Simulation summary

r2SCAN predicts that trigonal AuNiBi2 in P-3m1, No. 164 has a density of states within about 0.4 eV of the Fermi level of 0.474 states/eV per atom. v2-sregTM predicts that A15 V3Pd in Pm-3n has a density of states within about 0.4 eV of the Fermi level of 1.331 states/eV per atom. HSE06 predicts that monoclinic Ir4Si5 in P21/m, No. 11 has a density of states within about 0.4 eV of the Fermi level of 0.120 states/eV per atom. HSE12 predicts that a Pb_In center (site 1 of 3) in monoclinic In3Ga3P2Sb4 in Cm, No. 8 (on 1 of 9 sublattice sites) has a density of states within about 0.4 eV of the Fermi level of 0.103 states/eV per atom. r2SCAN predicts that a neutral Hf vacancy in HfMn4Al in F-43m (24-atom cell) has a density of states within about 0.4 eV of the Fermi level of 1.097 states/eV per atom, a spin polarisation near the Fermi level of 13.57 % and a largest spin moment on one atom of 1.523 μB. rSCAN predicts that fct FePt has a density of states within about 0.4 eV of the Fermi level of 0.628 states/eV per atom, a spin polarisation near the Fermi level of -56.07 % and a largest spin moment on one atom of 3.229 μB. In experiments on it, the ordered moment is 2.8 μB (for Fe, by neutron diffraction, on a bulk sample). r2SCAN+D3(BJ)-ATM predicts that a neutral Ca_Sr center in orthorhombic Sr2CaGa2Ge2 in Immm, No. 71 (supercell size: 35 atoms) has a density of states within about 0.4 eV of the Fermi level of 0.271 states/eV per atom. HISS gives monoclinic Ca2Cu2Sn in C2/c, No. 15 a density of states within about 0.4 eV of the Fermi level of 0.241 states/eV per atom.